Crystal & Symmetry & experiment & Functional & V/N [Å3/atom] \\
\hline
rock-salt BaS & Fm-3m & volume = 32.58 Å³/atom (diffraction) & r²SCAN & 33 \\
HfSSe & P3m1 & - & vdW-DF & 26 \\